Simulation summary

Task: estimate the EAM (force field) result for Ti₂Pd₃ (C2/m).
Answer: volume 16.3 Å³ per atom
In the lab, Ti2Pd3 (Cmcm) shows a volume of 15.33 Å³/atom (diffraction).

Task: estimate the r2SCAN result for Na₃TeF (Pm-3m) (biaxial ε∥ = -0.8%, (001) plane).
Answer: volume 20.1 Å³ per atom

Q: What does LDA give for LiAuMoSe₄ (I-4)?
A: The volume is 24.4 Å³ per atom.

Task: estimate the PET-OMat-S+D3(BJ) (machine-learned potential) result for MgScNS (P4/mmm).
Answer: volume 14.1 Å³ per atom

Task: estimate the r2SCAN result for ZnAsP (Cm).
Answer: volume 17.6 Å³ per atom

Q: What does LDA give for Ni6CoSb (P-6m2)?
A: The volume is 11.1 Å³ per atom.

Q: What does MACE-MPA-0+D3(BJ) (machine-learned potential) give for RuO₄ (ruthenium(VIII) oxide) (C2/c) (under an applied pressure of 6 GPa)?
A: The volume is 13.4 Å³ per atom.

Task: estimate the PBEsol result for Ti₃N₄ (titanium(IV) nitride) (R-3m).
Answer: volume 9.7 Å³ per atom

Q: What does r2SCAN give for YScAu2Ge2 (P3m1)?
A: The volume is 19.8 Å³ per atom.

Task: estimate the HISS result for Ti₂IrSi₂ (Immm).
Answer: volume 14.4 Å³ per atom

Q: What does r2SCAN give for VPd2Cu (P4/mmm)?
A: The volume is 13.6 Å³ per atom.

Task: estimate the optB86b-vdW result for BaPt₄Al (F-43m).
Answer: volume 19.2 Å³ per atom